DFT results

DFT-r2SCAN gives La2MnRh3Sn4 in P-4m2 a plasma frequency of 2.78 eV, a rms Fermi velocity of 3.29 ×10⁵ m/s, a resistivity times mean free path of 23.2 ×10⁻¹⁶ Ω m², a lowest plasma frequency of 1.61 eV, a highest plasma frequency of 3.21 eV and a resistivity times mean free path along best axis of 18.0 ×10⁻¹⁶ Ω m².
DFT-r2SCAN predicts that FeCo₄Pt₅ in Pmmm, orthorhombic has a plasma frequency of 6.25 eV, a rms Fermi velocity of 5.68 ×10⁵ m/s, a resistivity times mean free path of 9.32 ×10⁻¹⁶ Ω m², a lowest plasma frequency of 5.86 eV, a highest plasma frequency of 6.82 eV and a resistivity times mean free path along best axis of 7.03 ×10⁻¹⁶ Ω m².
DFT-r2SCAN predicts that TiVW in Imma, orthorhombic has a plasma frequency of 4.04 eV, a rms Fermi velocity of 2.51 ×10⁵ m/s, a resistivity times mean free path of 8.94 ×10⁻¹⁶ Ω m², a lowest plasma frequency of 3.66 eV, a highest plasma frequency of 4.64 eV and a resistivity times mean free path along best axis of 7.42 ×10⁻¹⁶ Ω m².
DFT-r2SCAN gives BaPd₆As₄ in P-6m2, hexagonal a plasma frequency of 3.73 eV, a rms Fermi velocity of 4.11 ×10⁵ m/s, a resistivity times mean free path of 15.3 ×10⁻¹⁶ Ω m², a lowest plasma frequency of 3.42 eV, a highest plasma frequency of 4.29 eV and a resistivity times mean free path along best axis of 11.7 ×10⁻¹⁶ Ω m².
DFT-r2SCAN gives YRh₃Si₇ in R-3c, rhombohedral a plasma frequency of 1.57 eV, a rms Fermi velocity of 3.37 ×10⁵ m/s, a resistivity times mean free path of 72.9 ×10⁻¹⁶ Ω m², a lowest plasma frequency of 0.99 eV, a highest plasma frequency of 1.78 eV and a resistivity times mean free path along best axis of 57.5 ×10⁻¹⁶ Ω m².
Measurements on YH2 (Fm-3m) find a plasma energy of 4.45 eV (film, ellipsometry). DFT-r2SCAN gives δ-yttrium(II) hydride in Fm-3m, cubic a plasma frequency of 4.74 eV, a rms Fermi velocity of 6.85 ×10⁵ m/s and a resistivity times mean free path of 15.1 ×10⁻¹⁶ Ω m².
DFT-r2SCAN predicts that RbBa₂TeO₆ in P2₁/c, monoclinic has a plasma frequency of 0.42 eV, a rms Fermi velocity of 0.75 ×10⁵ m/s, a resistivity times mean free path of 226 ×10⁻¹⁶ Ω m², a lowest plasma frequency of 0.34 eV, a highest plasma frequency of 0.45 eV and a resistivity times mean free path along best axis of 199 ×10⁻¹⁶ Ω m².
r²SCAN+rVV10 gives Ta₂Te₃ in P2₁/m, monoclinic a plasma frequency of 1.78 eV, a rms Fermi velocity of 3.24 ×10⁵ m/s, a resistivity times mean free path of 53.6 ×10⁻¹⁶ Ω m², a lowest plasma frequency of 1.23 eV, a highest plasma frequency of 2.52 eV and a resistivity times mean free path along best axis of 29.4 ×10⁻¹⁶ Ω m².